Computed values

r2SCAN+D4 run on Ba2AuP in R3m finished: mean atomic volume = 36.3 A^3/atom
CHGNet 0.3.0+D3(BJ) (machine-learned potential) run on C2H2N2S2 in No. 61, external pressure of 1.5 GPa (remark: doubtful: it relaxed to a cell whose proportions differ from the given one's by over 8%) finished: mean atomic volume = 11.2 A^3/atom [measured: C2H2N2S2 (Pbca) at ambient pressure: volume = 14.53 Å³/atom (296 K, diffraction)]
r2SCAN meta-GGA run on TaVCo2 in P21/m, at 8 GPa finished: mean atomic volume = 12.6 A^3/atom
r2SCAN meta-GGA run on NaCaSbCl6 in No. 149 finished: mean atomic volume = 27.8 A^3/atom
DFT-LDA run on CO2 in No. 136, external pressure of 3 GPa finished: mean atomic volume = 10.4 A^3/atom [measured: CO2 (Pa-3) at ambient pressure: volume = 14.82 Å³/atom (150 K, diffraction)]
r2SCAN meta-GGA run on Ru6Al5Si in No. 65 finished: mean atomic volume = 13.1 A^3/atom
DFT (PBEsol) run on In4Ga3AlSb8 in No. 115 finished: mean atomic volume = 31.6 A^3/atom
r2SCAN meta-GGA run on Hf6CuTe2 in No. 189 finished: mean atomic volume = 20.6 A^3/atom